FeCo5 in Cmmm / r²SCAN / atomic volume 11.0 Å³/atom
Pt2CuTi3 in P4/mmm, #123 / HSE / average DOS within approximately ±0.4 eV of the Fermi level 0.810 states/eV per atom
Cu8Au in I4/mmm, #139, (101) face, slab thickness = 9.9 Å / PBEsol+D3(BJ) / average DOS within approximately ±0.2 eV of the Fermi level 0.330 states/eV per atom
layered lithium niobite / r²SCAN / atomic volume 9.5 Å³/atom; vs experimental value: volume 9.66 Å³/atom (diffraction)
In5ZnMg4 in P-1, #2, neutral V_In (next to 4 In, 7 Mg and 1 Zn), 30-atom supercell, referenced to the pure elements / DFT-LDA (remark: doubtful: it includes the strain energy of another functional's geometry) / formation energy 0.90 eV
MoZrS2Te2 in Cm, #8, 2D form, number of layers: 2 / HISS (remark: doubtful) / work function 6.34 eV
NiPt8 in I4/mmm, #139, (001) face, slab thickness = 3.9 Å / HSE (remark: doubtful) / work function 5.63 eV
TaHfC2 in R-3m, #166 / DFT-LDA / average DOS within approximately ±0.4 eV of the Fermi level 0.272 states/eV per atom
Sc8Te5S3Se2 in P1 / GGA-PBEsol / theoretical bandgap energy 0.00 eV
Ga3Mg in Pm-3m, #221, (111) face, slab thickness = 9.5 Å / GGA-PBEsol / work function 3.92 eV
SnNb4Ca4Ge3 in Amm2, #38 / r²SCAN / formation enthalpy -0.46 eV per atom
V10Si6C in P-31m, #162 / GGA-PBEsol / average DOS within approximately ±0.4 eV of the Fermi level 0.695 states/eV per atom
WGaInO6 in P-421m, #113, (100) face, slab thickness = 7.0 Å / HSE (remark: doubtful: the cells may differ in a second way, such as a distortion that only some of them made, so their differences needn't come from the stated change) / IP 8.78 eV
AgCoZr4 in P4/mcc, #124, (101) face, slab thickness = 8.3 Å / HISS / theoretical bandgap energy 0.00 eV
AlPdMg5 in P4/mmm, #123, neutral V_Al, 56-atom simulation cell / HSEsol / average DOS within approximately ±0.4 eV of the Fermi level 0.304 states/eV per atom
AlZnCa4 in P4/mmm, #123, (110) face, slab thickness = 5.2 Å / r²SCAN (remark: doubtful) / average DOS within approximately ±0.2 eV of the Fermi level 0.823 states/eV per atom